Computed values

Au2Pb (space group Fm-3m) was studied in OFR2, where its formation energy from the elements equals 0.2 eV per atom. Experimentally, Au2Pb (Fd-3m) has a formation enthalpy of -9.3 kJ/mol (298 K, drop solution calorimetry in liquid lead). ZrTi5AlAs2 (space group Amm2) was studied in LDA (remark: doubtful: it includes the strain energy of another functional's geometry), where its formation energy from the elements equals -0.6 eV per atom. orthorhombic Ca2C3 (space group #58) was studied in DD-PBE0, where its computed electronic band gap equals 2.5 eV. Within MS1, K2NaLaF6 (space group P4/mcc) is found to have a volume of 18 A^3/atom.